First-principles data

[G0W0@HSE06] monoclinic NiP2 [C2/c], on the r2SCAN structure: calculated bandgap energy = 1.0 eV [experiment: band gap 0.73 eV (optical absorption edge at room temperature)]
[G0W0@HSE06] chalcopyrite AGSe, r2SCAN-optimized structure: calculated bandgap energy = 1.9 eV [experiment: band gap 1.82 eV (chalcopyrite)]
[G0W0@HSE06] stephanite (Ag₅S₄Sb), r2SCAN-optimized structure: calculated bandgap energy = 1.9 eV [experiment: band gap 1.62 eV (stephanite, powder, diffuse reflectance spectroscopy)]
[HSE06] barium vanadium oxide (Ba₅V₅O₁₄) [C2/m]: calculated bandgap energy = 1.0 eV
[HSE06] Rh₀.₀₆₂Sn₀.₉₃₈S [Pnma], chemically disordered alloy (remark: The cell didn't keep the structure that is given, since its layers have bonded to each other (one Rh-S contact between them has closed from 3.23 to 2.38 Å), so its values are those of a distorted form): calculated bandgap energy = 0.7 eV
[HSE06] hollandite Cr₄KO₈: calculated bandgap energy = 0.8 eV
[HSE06] lithium manganese vanadium sulfide (Li₃MnV₂S₆) [C2/m]: calculated bandgap energy = 1.0 eV
[HSE06] cesium cerium yttrium sulfide (Cs₃Ce₃YS₈) [R3̄m]: calculated bandgap energy = 1.2 eV